r2SCAN predicts that Y3Ga4Si2 [C2/m] has an elastic tensor component C11 of 166 GPa, an elastic tensor component C12 of 54.1 GPa, an elastic tensor component C13 of 37.7 GPa, an elastic tensor component C22 of 201 GPa, an elastic tensor component C23 of 55.6 GPa and an elastic tensor component C33 of 179 GPa. r2SCAN gives Y3Au2Zn [P4/mmm] (remark: metallic, and in good metals electrons carry most of the heat) a bulk modulus divided by modulus of rigidity of 2.30, a vl of 3.86 km/s, a transverse elastic wave velocity vt of 2.03 km/s, a Debye-averaged speed of sound of 2.27 km/s, a Debye temperature θD of 238 K and a minimum lattice thermal conductivity κ_min of 0.55 W/(m K). r2SCAN gives LiAgSiF6 [P-31c] an EFG tensor eigenvalue Vzz for Si of 0.157 ×10²¹ V/m², an EFG asymmetry parameter η at the Si site of 0.00, an EFG tensor eigenvalue Vzz for F of 11.8 ×10²¹ V/m² and an EFG asymmetry parameter η at the F site of 0.25. r2SCAN+rVV10 gives Y8Si3PTe4 [R-3m] a CIE L* of 66, a CIE a* of 2, a CIE b* of 4 and a CIELAB chroma C* of 4. r2SCAN predicts that NaSmS2 [R-3m] has an in-plane (ab) electron effective mass of 0.49 m₀ and an electron effective mass along c of 0.69 m₀. r2SCAN predicts that Ti4GaC2Se [P-6m2] has an E_f of -1.01 eV atom⁻¹. r2SCAN gives Mn2RhPt [I4/mmm] an interband imaginary permittivity ε″ at 0.5 eV of 34, an interband imaginary permittivity ε″ at 0.75 eV of 27, an interband imaginary permittivity ε″ at 1 eV of 25, an interband imaginary permittivity ε″ at 1.25 eV of 23, an interband imaginary permittivity ε″ at 1.5 eV of 25 and an interband imaginary permittivity ε″ at 2 eV of 40. r2SCAN+rVV10 gives C20H32CoN6O12 [P-1] an effective mass of electrons at an angle of 4° to the crystallographic b axis of 1.9 m₀, an electron eff. mass (9° off the (100) normal) of 9.9 m₀ and an effective mass of electrons at an angle of 8° to the crystallographic c axis of 22 m₀. r2SCAN+rVV10 gives Tl2TcCl6 [Fm-3m] an E_above_hull of 0.0 meV per atom, a cohesive energy Ec of 3.37 eV atom⁻¹, a ρ of 5.19 g/cc and an E_form (SOC) of -1.193 eV atom⁻¹. r2SCAN predicts that Tb4IrIn [F-43m] has a real part of the dielectric function at 633 nm of 4.1 and an ε″(633 nm) of 15. r2SCAN+rVV10 predicts that BaPdSnBi [Cmcm] has a dNN(Pd–Sn) of 2.70 Å, a dNN(Pd–Bi) of 2.73 Å and a dNN(Ba–Bi) of 3.63 Å. r2SCAN gives RaScF5 [Cmcm] a mean Ra Bader volume of 25.6 Å³, a mean Sc Bader volume of 8.2 Å³ and a mean F Bader volume of 13.3 Å³. r2SCAN gives La2RhPd [C2/m] an occupation n_4d per Pd atom of 9.3 and an EF-referenced center of mass of the occupied Pd 4d partial DOS of -3.31 eV. Experimentally, Ba2In2O5 (Ima2) has an optical gap of 2.94 eV (at an unstated temperature, by diffuse reflectance spectroscopy, on a polycrystal). GW (G0W0@r2SCAN) predicts that Ba2In2O5 [Ima2] has a calculated Eg^dir of 2.57 eV, a VBM quasiparticle weight Z of 0.77, a QP weight at the CBM of 0.83, a calculated band gap including spin-orbit coupling of 2.57 eV and a calculated smallest same-k valence-to-conduction gap with SOC of 2.57 eV. r2SCAN+rVV10 predicts that BaCaAg2Sb2 [P-3m1] has an occupation n_5p per Ba atom of 6.0, a mean energy of the filled barium 5p states measured from the valence band edge of -14.25 eV, an occupation n_4d per Ag atom of 9.9, a mean energy of the filled silver 4d states measured from the valence band edge of -5.47 eV, an occupation n_5s per Sb atom of 1.7 and a mean energy of the filled antimony 5s states measured from the valence band edge of -9.81 eV. HSE06 gives Nb3WSe2S6 [Imm2] a calculated band gap of 0.00 eV. r2SCAN+rVV10 gives Tl3BiS3 [P21/m] an occupation n_6s per Tl atom of 1.8, a mean energy of the filled thallium 6s states measured from the valence band edge of -4.69 eV, an occupation n_6p per Tl atom of 1.1, an occupation n_6s per Bi atom of 2.0, a mean energy of the filled bismuth 6s states measured from the valence band edge of -9.96 eV and an occupation n_6p per Bi atom of 2.1. r2SCAN+U shifted to the HSE06 gap predicts that high-pressure orthorhombic WO2 has a refractive index extrapolated to infinite wavelength of 3.02, a high-frequency dielectric constant ε∞ of 9.10, a RI at 589 nm of 3.73, a double refraction at long wavelengths of 0.777, an optical birefringence at 589 nm of 1.328 and a direct absorption edge (α = 1 μm⁻¹) of 1.89 eV. r2SCAN gives SrSc2MgAu4 [R-3m] an EFG tensor eigenvalue Vzz for Sr of -2.84 ×10²¹ V/m², an EFG asymmetry parameter η at the Sr site of 0.00, a magnitude of the Sr quadrupole coupling constant of 21.0 MHz, a highest Sr NQR frequency of 3.49 MHz, an EFG tensor eigenvalue Vzz for Sc of 3.64 ×10²¹ V/m² and an EFG asymmetry parameter η at the Sc site of 0.00. r2SCAN+rVV10 shifted to the HSE06 gap predicts that CeP2O6F2 [P-3m1] has a RI at 589 nm (polarization ⊥ c) of 1.87 and a real part of the refractive index for E ∥ c at 589 nm of 1.69. r2SCAN predicts that CrNi6Pd [P4/mmm] has a bulk modulus K of 186 GPa. r2SCAN gives MnPd6Cu [Fm-3m] a d ln μ/d ln V of the magnetic moment μ of 0.31 and an inverse volume compressibility of 168 GPa. r2SCAN+U predicts that Sr3CaV4O12 [Cm] has a VB1–VB2 splitting in the spin channel of the VBM of 0.03 eV. r2SCAN predicts that Au2In3Al [P-4m2] has an occupation n_5d per Au atom of 9.5, an EF-referenced center of mass of the occupied Au 5d partial DOS of -5.63 eV, an occupation n_5s per In atom of 1.2, an EF-referenced center of mass of the occupied In 5s partial DOS of -5.87 eV, an occupation n_5p per In atom of 2.1 and an EF-referenced center of mass of the occupied In 5p partial DOS of -3.68 eV.